{"formula": "Cu3CrF12", "sg": "P21/m", "xc": "r2SCAN+U", "volume [Å³ per atom]": 11.8}
{"formula": "Sr2FeOsO6", "sg": "P21/c", "xc": "DFT (r2SCAN)", "volume [Å³ per atom]": 12.2}
{"formula": "KZnVO4", "sg": "Cc", "xc": "DFT (r2SCAN)", "volume [Å³ per atom]": 16.1}
{"formula": "Mn3FeN", "sg": "Pm-3m", "xc": "DFT (r2SCAN)", "volume [Å³ per atom]": 12.0}
{"formula": "La2MnRuO6", "sg": "P21/c", "xc": "r2SCAN+U", "volume [Å³ per atom]": 12.8}
{"formula": "ErOsSi", "sg": "Cmcm", "xc": "DFT (r2SCAN)", "volume [Å³ per atom]": 17.7}
{"formula": "ScVSi", "sg": "P4/nmm", "xc": "DFT (r2SCAN)", "volume [Å³ per atom]": 16.6}
{"formula": "KSrBiF6", "sg": "P3", "xc": "hybrid DFT (HSE06)", "volume [Å³ per atom]": 15.4}
{"formula": "Zr2ZnGa6", "sg": "Pmmm", "case": "ISPIN = 1", "xc": "DFT (PBE)", "volume [Å³ per atom]": 17.6}
{"formula": "La2PdAs2", "sg": "P63/mmc", "xc": "r2SCAN+rVV10", "volume [Å³ per atom]": 25.1}
{"formula": "BaPbCu2F8", "sg": "I422", "xc": "DFT (r2SCAN)", "volume [Å³ per atom]": 15.5}
{"formula": "CuZn2InS4", "sg": "P-4m2", "xc": "hybrid DFT (HSE06)", "volume [Å³ per atom]": 21.2}
{"formula": "Sc3MgRu2", "sg": "P4/mmm", "xc": "DFT (r2SCAN)", "volume [Å³ per atom]": 18.9}
{"formula": "TaNbAs", "sg": "P-3m1", "xc": "DFT (PBE)", "volume [Å³ per atom]": 18.0}
{"formula": "ScCuSn", "sg": "P63mc", "xc": "DFT (r2SCAN)", "volume [Å³ per atom]": 19.1}
{"formula": "ordered Na0.25Li0.75F", "sg": "R-3m", "xc": "DFT (r2SCAN)", "volume [Å³ per atom]": 8.9}
{"formula": "TlAuS2", "sg": "C2/c", "xc": "r2SCAN+rVV10", "volume [Å³ per atom]": 25.1}
{"formula": "Cs2TeBr6", "sg": "P-3m1", "xc": "r2SCAN+rVV10", "volume [Å³ per atom]": 35.7, "experiment": "Cs2TeBr6 (Fm-3m): volume = 35.71 Å³/atom (diffraction)"}
{"formula": "CsKCa2F6", "sg": "Cmmm", "xc": "r2SCAN0", "volume [Å³ per atom]": 17.7}
{"formula": "LiNpCu2P2", "sg": "P-3m1", "xc": "DFT (r2SCAN)", "volume [Å³ per atom]": 15.3}
{"formula": "RbAgSe", "sg": "P4/nmm", "xc": "r2SCAN+rVV10", "volume [Å³ per atom]": 27.4}
{"formula": "ordered K0.5Li0.5N3", "sg": "C2/m", "xc": "DFT (r2SCAN)", "volume [Å³ per atom]": 14.7}
{"formula": "MnSbO4", "sg": "P21/c", "xc": "r2SCAN+U", "volume [Å³ per atom]": 11.3}
{"formula": "Cs2KBP2", "sg": "R-3m", "xc": "r2SCAN+rVV10", "volume [Å³ per atom]": 32.2}